DFT results

Mg3Hg2Se5 (R3m)
functional: PBEsol
me*: 0.06 mₑ

MgAuAl4 (C2/m)
functional: PBEsol
calculated E_gap: 0.00 eV

Rh6As3P (Fmm2)
functional: PET-MAD-S 1.6 (machine-learned potential)
incompressibility: 188 GPa

MgZn2Te3 (Cmc21)
functional: PBEsol
formation energy from the elements: -0.53 eV/atom

PtAg5 (P-6m2)
functional: PBEsol
elastic stiffness constant C33: 236.8 GPa
elastic stiffness constant C44: 32.72 GPa
directionally averaged bare plasma frequency: 7.612 eV
intraband plasma energy for polarisation parallel to the basal plane: 8.296 eV
c-axis Drude plasma frequency: 6.014 eV
mean ρ0 × λ over crystal directions: 9.168 10⁻¹⁶ Ω m²

BeZnGeSiAs4 (I-4)
functional: PBEsol
formation energy from the elements: -0.16 eV/atom

AgAuS (P21/m), under biaxial strain of +2% in the (100) plane
functional: r2SCAN+D3(BJ)
mean atomic volume: 22.1 Å³ per atom

Y2AuZn (P4/mmm)
functional: MACE-MPA-0 (machine-learned potential)
incompressibility: 69 GPa

SnPb3S8 (R-3)
functional: r2SCAN+rVV10
mh* (harmonic average over directions): 0.179 mₑ

ilmenite-type nickel titanium oxide, +3% [1-100] uniaxial strain
functional: PBEsol
remark: not the ground state
net magnetic moment μ: 0.40 μB/atom
experiment: unstrained NiTiO3 (R-3): saturation moment per atom 0.446 μB (in a saturating field, 1.5 K, pulsed-field magnetisation)

Sb2N4Se3S (Cm)
functional: r2SCAN+D3(BJ)
mean bond length at the Se site for 3-fold coordination: 2.759 angstrom
mean bond length at the S site for 3-fold coordination: 2.650 angstrom

CrB-type calcium monosilicide, -2% [100] uniaxial strain
functional: PBEsol
remark: without LO-TO splitting
highest phonon wavenumber at q = 0 (without LO–TO splitting): 381 cm^-1
experiment: CaSi (Cmcm): highest zone-centre phonon 355.9 cm⁻¹ (film, micro-Raman at room temperature)

V2AlZn5 (C222)
functional: WC
mean density of states in a window of roughly ±0.2 eV centred on EF: 0.529 states/eV per atom
spin polarisation near the Fermi level: -53.68 %
largest local magnetic moment (spin contribution): 2.153 μB

NaF2 (C2/m)
functional: PBEsol+D3
calculated E_gap: 1.13 eV

Ba2ScO3 (Immm)
functional: r2SCAN+SOC
mean atomic volume: 18.5 Å³ per atom

Al2S2Se (Immm)
functional: r2SCAN
formation energy from the elements: -1.04 eV/atom